With r²SCAN, we obtain for ordered Ge0.125Si0.875C (R3m) a magnetization M of 0.00 μB per atom.
Calculations on BaO21V8 (P-1) with HSE06 yield a calculated band gap in the presence of spin-orbit coupling of 2.41 eV.
Calculations on the (110) Ag2O3 surface (Fdd2) with the study of adsorption in HSE06 (starting from r2SCAN's structures) yield an OH adsorption energy (HSE06) of 0.14 eV.
With r2SCAN0, we obtain for BH4Li2S2Y (P3) a magnetization M of 0.00 μB per atom.
Calculations on Ba31O30(OH)Br (I4mm) with PBE0 yield a calculated VBM–CBM gap of 4.16 eV.
With r²SCAN, we obtain for O6Si2Ti (Cc) a magnetization M of 0.00 μB per atom.
With r²SCAN, we obtain for Li3BN2 (P21/c) a formation enthalpy of -0.96 eV per atom. When Li3BN2 (P42/mnm) is measured, the formation enthalpy is -534.5 kJ/mol (high-temperature oxide melt drop solution calorimetry).
With r2SCAN+rVV10, we obtain for Fe8Se18Sn (P-1) a formation enthalpy of -0.31 eV per atom.
With r2SCAN+rVV10, we obtain for MgSrTe2 (P-3m1) a rigidity modulus of 25 GPa and a Young's modulus of 63 GPa.
Calculations on the (0001) surface of Hf6Sn3C4 (P-6m2) with r²SCAN yield a γ_surf of 0.72 J/m2.
With r²SCAN, we obtain for BeF4LuO4PZn (Pmma) a formation enthalpy of -3.12 eV per atom.
Calculations on the (110) CaS5Si2 surface (C2/m) with r²SCAN (remark: perhaps lowered by a distortion) yield a γ_surf of 0.20 J/m2.
Calculations on the (100) Ni2PrSb2 surface (P4/nmm) (non-spin-polarized) with r²SCAN yield a γ_surf of 0.86 J/m2.
Calculations on Al6C8Mg3Si2 (P21/c) with r²SCAN yield a volumetric mass density of 3.06 g cm⁻³, an energy above the convex hull of competing phases of 28 meV per atom and an E_coh of 5.29 eV per atom.
Calculations on Mg2InSbO6 (R3) with r²SCAN yield a calculated VBM–CBM gap of 3.08 eV.
Calculations on HfTe3 (P21/m) with r2SCAN+D4 yield a volumetric mass density of 7.90 g cm⁻³, an energy above the convex hull of competing phases of 22 meV per atom and a D(EF) of 0.31 per eV per atom.